Calculated properties

With r2SCAN+U, we obtain for Ca5MnO6 [C2/m] (remark: without scattering by spins) a κph,a (300 K, r2SCAN+U BTE) of 4.78 W/mK, a b-axis lattice thermal conductivity κl at T = 300 K from Boltzmann transport theory at the r²SCAN+U level of 6.93 W/mK, a κL along c at 300 K (r2SCAN+U, phonon BTE) of 5.19 W/mK, a r2SCAN+U Boltzmann-transport lattice thermal conductivity κl along the highest-κ direction at 300 K of 6.93 W/mK and an average lattice thermal conductivity of the isotopically pure crystal at 300 K (BTE, r2SCAN+U) of 5.69 W/mK.
With r2SCAN+U, we obtain for CoFe₃P₄O₁₆ [#6] (remark: without scattering by spins) a κph,a (300 K, r2SCAN+U BTE) of 6.88 W/mK, a b-axis lattice thermal conductivity κl at T = 300 K from Boltzmann transport theory at the r²SCAN+U level of 6.77 W/mK, a κL along c at 300 K (r2SCAN+U, phonon BTE) of 6.86 W/mK, a r2SCAN+U Boltzmann-transport lattice thermal conductivity κl along the highest-κ direction at 300 K of 6.92 W/mK and an average lattice thermal conductivity of the isotopically pure crystal at 300 K (BTE, r2SCAN+U) of 6.84 W/mK.
With r2SCAN+U, we obtain for VMnMg₃₀O₃₂ [#123] (remark: without scattering by spins) a κph,a (300 K, r2SCAN+U BTE) of 32.18 W/mK, a b-axis lattice thermal conductivity κl at T = 300 K from Boltzmann transport theory at the r²SCAN+U level of 32.18 W/mK, a κL along c at 300 K (r2SCAN+U, phonon BTE) of 32.23 W/mK, a r2SCAN+U Boltzmann-transport lattice thermal conductivity κl along the highest-κ direction at 300 K of 32.23 W/mK and an average lattice thermal conductivity of the isotopically pure crystal at 300 K (BTE, r2SCAN+U) of 33.47 W/mK.
Calculations on MoLaO₃ [#62] with r2SCAN+U (remark: without scattering by spins) yield a κph,a (300 K, r2SCAN+U BTE) of 5.28 W/mK, a b-axis lattice thermal conductivity κl at T = 300 K from Boltzmann transport theory at the r²SCAN+U level of 5.01 W/mK, a κL along c at 300 K (r2SCAN+U, phonon BTE) of 5.41 W/mK, a r2SCAN+U Boltzmann-transport lattice thermal conductivity κl along the highest-κ direction at 300 K of 5.41 W/mK and an average lattice thermal conductivity of the isotopically pure crystal at 300 K (BTE, r2SCAN+U) of 5.28 W/mK.
With r2SCAN+U+rVV10, we obtain for MoO₅P [#85] (remark: without scattering by spins) a κph,a (300 K, r2SCAN+U BTE) of 13.10 W/mK, a b-axis lattice thermal conductivity κl at T = 300 K from Boltzmann transport theory at the r²SCAN+U level of 13.10 W/mK, a κL along c at 300 K (r2SCAN+U, phonon BTE) of 5.72 W/mK, an average lattice thermal conductivity of the isotopically pure crystal at 300 K (BTE, r2SCAN+U) of 10.81 W/mK and a r2SCAN+U Boltzmann-transport lattice thermal conductivity κl along the highest-κ direction at 300 K of 13.10 W/mK.
Calculations on orthorhombic MnGdO₃ with r2SCAN+U (remark: without scattering by spins) yield a κph,a (300 K, r2SCAN+U BTE) of 4.95 W/mK, a b-axis lattice thermal conductivity κl at T = 300 K from Boltzmann transport theory at the r²SCAN+U level of 6.77 W/mK, a κL along c at 300 K (r2SCAN+U, phonon BTE) of 5.63 W/mK, a r2SCAN+U Boltzmann-transport lattice thermal conductivity κl along the highest-κ direction at 300 K of 6.77 W/mK and an average lattice thermal conductivity of the isotopically pure crystal at 300 K (BTE, r2SCAN+U) of 5.84 W/mK.
With r2SCAN+U, we obtain for Fe8O9 [P-1] (remark: without scattering by spins) a κph,a (300 K, r2SCAN+U BTE) of 3.95 W/mK, a b-axis lattice thermal conductivity κl at T = 300 K from Boltzmann transport theory at the r²SCAN+U level of 4.21 W/mK, a κL along c at 300 K (r2SCAN+U, phonon BTE) of 4.00 W/mK, a r2SCAN+U Boltzmann-transport lattice thermal conductivity κl along the highest-κ direction at 300 K of 4.41 W/mK and an average lattice thermal conductivity of the isotopically pure crystal at 300 K (BTE, r2SCAN+U) of 4.10 W/mK.
With r2SCAN+U, we obtain for Cr₆O₁₁ [#2] (remark: without scattering by electrons or spins) a κph,a (300 K, r2SCAN+U BTE) of 20.51 W/mK, a b-axis lattice thermal conductivity κl at T = 300 K from Boltzmann transport theory at the r²SCAN+U level of 19.26 W/mK, a κL along c at 300 K (r2SCAN+U, phonon BTE) of 19.04 W/mK, a r2SCAN+U Boltzmann-transport lattice thermal conductivity κl along the highest-κ direction at 300 K of 24.45 W/mK and an average lattice thermal conductivity of the isotopically pure crystal at 300 K (BTE, r2SCAN+U) of 20.51 W/mK.
With r2SCAN+U, we obtain for MoMnSr₂O₆ [#14] (remark: without scattering by spins) a κph,a (300 K, r2SCAN+U BTE) of 2.41 W/mK, a b-axis lattice thermal conductivity κl at T = 300 K from Boltzmann transport theory at the r²SCAN+U level of 2.35 W/mK, a κL along c at 300 K (r2SCAN+U, phonon BTE) of 2.61 W/mK, a r2SCAN+U Boltzmann-transport lattice thermal conductivity κl along the highest-κ direction at 300 K of 2.65 W/mK and an average lattice thermal conductivity of the isotopically pure crystal at 300 K (BTE, r2SCAN+U) of 2.47 W/mK.
With r2SCAN+U, we obtain for scheelite WSrO₄ [#88] a κph,a (300 K, r2SCAN+U BTE) of 3.14 W/mK, a b-axis lattice thermal conductivity κl at T = 300 K from Boltzmann transport theory at the r²SCAN+U level of 3.14 W/mK, a κL along c at 300 K (r2SCAN+U, phonon BTE) of 3.00 W/mK, a r2SCAN+U Boltzmann-transport lattice thermal conductivity κl along the highest-κ direction at 300 K of 3.14 W/mK, a phonon mean free path at 50% cumulative lattice thermal conductivity at 300 K (BTE, r2SCAN+U) of 18.9 nm and an average lattice thermal conductivity of the isotopically pure crystal at 300 K (BTE, r2SCAN+U) of 3.11 W/mK. In the lab, WSrO4 (I41/a) shows a thermal conductivity of 3.133 W/(m K) (in the basal plane, 303.15 K, laser flash diffusivity with DSC specific heat) and a thermal conductivity of 2.948 W/(m K) (scheelite, along c).
With r2SCAN+U+rVV10, we obtain for Ni₂TeO₃Cl₂ [#11] (remark: without scattering by spins) a κph,a (300 K, r2SCAN+U BTE) of 4.60 W/mK, a b-axis lattice thermal conductivity κl at T = 300 K from Boltzmann transport theory at the r²SCAN+U level of 5.07 W/mK, a κL along c at 300 K (r2SCAN+U, phonon BTE) of 1.96 W/mK, an average lattice thermal conductivity of the isotopically pure crystal at 300 K (BTE, r2SCAN+U) of 3.90 W/mK and a r2SCAN+U Boltzmann-transport lattice thermal conductivity κl along the highest-κ direction at 300 K of 5.07 W/mK.
Calculations on VZrCl₆ [#163] with r2SCAN+U+rVV10 (remark: without scattering by spins) yield a κph,a (300 K, r2SCAN+U BTE) of 2.90 W/mK, a b-axis lattice thermal conductivity κl at T = 300 K from Boltzmann transport theory at the r²SCAN+U level of 2.90 W/mK, a κL along c at 300 K (r2SCAN+U, phonon BTE) of 0.69 W/mK, an average lattice thermal conductivity of the isotopically pure crystal at 300 K (BTE, r2SCAN+U) of 2.19 W/mK and a lattice thermal conductivity along the most conductive direction at 300 K (dispersion-corrected r2SCAN+U) of 2.9 W/mK.
With r2SCAN+U, we obtain for perovskite TiYO₃ [#62] (remark: without scattering by spins) a κph,a (300 K, r2SCAN+U BTE) of 6.32 W/mK, a b-axis lattice thermal conductivity κl at T = 300 K from Boltzmann transport theory at the r²SCAN+U level of 5.83 W/mK, a κL along c at 300 K (r2SCAN+U, phonon BTE) of 5.94 W/mK, a r2SCAN+U Boltzmann-transport lattice thermal conductivity κl along the highest-κ direction at 300 K of 6.32 W/mK and an average lattice thermal conductivity of the isotopically pure crystal at 300 K (BTE, r2SCAN+U) of 6.05 W/mK.
With r2SCAN+U, we obtain for Ta₂MgO₆ [#7] a κph,a (300 K, r2SCAN+U BTE) of 5.12 W/mK, a b-axis lattice thermal conductivity κl at T = 300 K from Boltzmann transport theory at the r²SCAN+U level of 7.08 W/mK, a κL along c at 300 K (r2SCAN+U, phonon BTE) of 8.54 W/mK, a r2SCAN+U Boltzmann-transport lattice thermal conductivity κl along the highest-κ direction at 300 K of 8.57 W/mK, a phonon mean free path at 50% cumulative lattice thermal conductivity at 300 K (BTE, r2SCAN+U) of 43.9 nm and an average lattice thermal conductivity of the isotopically pure crystal at 300 K (BTE, r2SCAN+U) of 6.90 W/mK.
With r2SCAN+U, we obtain for pyrochlore Mn₂Y₂O₇ (remark: without scattering by spins) a κph,a (300 K, r2SCAN+U BTE) of 5.82 W/mK, a b-axis lattice thermal conductivity κl at T = 300 K from Boltzmann transport theory at the r²SCAN+U level of 5.82 W/mK, a κL along c at 300 K (r2SCAN+U, phonon BTE) of 5.82 W/mK, a r2SCAN+U Boltzmann-transport lattice thermal conductivity κl along the highest-κ direction at 300 K of 5.82 W/mK and an average lattice thermal conductivity of the isotopically pure crystal at 300 K (BTE, r2SCAN+U) of 5.83 W/mK.
With r2SCAN+U, we obtain for MoSi2O6 [C2/c] (remark: without scattering by spins) a κph,a (300 K, r2SCAN+U BTE) of 4.25 W/mK, a b-axis lattice thermal conductivity κl at T = 300 K from Boltzmann transport theory at the r²SCAN+U level of 3.41 W/mK, a κL along c at 300 K (r2SCAN+U, phonon BTE) of 6.20 W/mK, a r2SCAN+U Boltzmann-transport lattice thermal conductivity κl along the highest-κ direction at 300 K of 6.32 W/mK and an average lattice thermal conductivity of the isotopically pure crystal at 300 K (BTE, r2SCAN+U) of 4.68 W/mK.